Simulation summary

LaMgAl (#74) / r²SCAN / electrons per atom (filled shells, La 5d) 2.5 / band centre from the Fermi level (filled shells, La 5d) -1.54 eV / electrons per atom (filled shells, La 4f) 0.1 / band centre from the Fermi level (filled shells, La 4f) -0.96 eV / electrons per atom (filled shells, Al 3p) 2.5 / band centre from the Fermi level (filled shells, Al 3p) -1.99 eV
Ba2FeMoO6 (Immm) / r2SCAN+U / largest spin moment within a sphere 3.52 μB; vs experiment: Ba2FeMoO6 (Fm-3m): ordered moment 4.1 μB (for Fe, 10 K, neutron powder diffraction)
La2Pd2Pb (#127) / r²SCAN / electrons per atom (filled shells, Pb 6s) 1.6 / band centre from the Fermi level (filled shells, Pb 6s) -8.76 eV / electrons per atom (filled shells, Pb 6p) 2.7 / band centre from the Fermi level (filled shells, Pb 6p) -2.08 eV
C14H17NO2 (#4) / r2SCAN+rVV10 / field gradient Vzz (N) -7.87 ×10²¹ V/m² / field gradient's asymmetry (N) 0.05 / quadrupole coupling size (N) 3.89 MHz / highest NQR line (N) 2.97 MHz
CaNi4As2 (#166) / r²SCAN / resistivity times mean free path along worst axis 74.1 ×10⁻¹⁶ Ω m²
Li3Ce2NpSe6 (#12) / r²SCAN / sizes of spin moments (with spin-orbit coupling, Ce) 1.01 μB / sizes of spin moments (with spin-orbit coupling, Np) 3.55 μB
NbNiAuAl (#99) / r²SCAN / elastic constant (C11) 215 GPa / elastic constant (C12) 161 GPa / elastic constant (C13) 156 GPa / elastic constant (C33) 230 GPa / elastic constant (C44) 101 GPa / elastic constant (C66) 69.5 GPa
Zr2Mn3Si (#194) / r²SCAN / nearest neighbours (Mn–Si) 2.56 Å / nearest neighbours (Zr–Mn) 2.91 Å
Bi4As2Se3 (#164) / r2SCAN+rVV10 / gap slope with pressure -142 meV/GPa / theoretical gap slope with log volume 5.66 eV / theoretical least direct gap slope with log volume 5.66 eV / hydrostatic bulk modulus 39.8 GPa
C18H18Cl2F4N2Pd (#2) / r2SCAN+rVV10 / bulk modulus 13 GPa
AgPbPuO5 (#15) / HSE / theoretical least direct gap 2.06 eV
Ba2Mg3In4Ga (#115) / r²SCAN / mean Bader basin volume (Ba) 30.3 Å³ / mean Bader basin volume (Mg) 10.1 Å³ / mean Bader basin volume (In) 41.9 Å³ / mean Bader basin volume (Ga) 27.6 Å³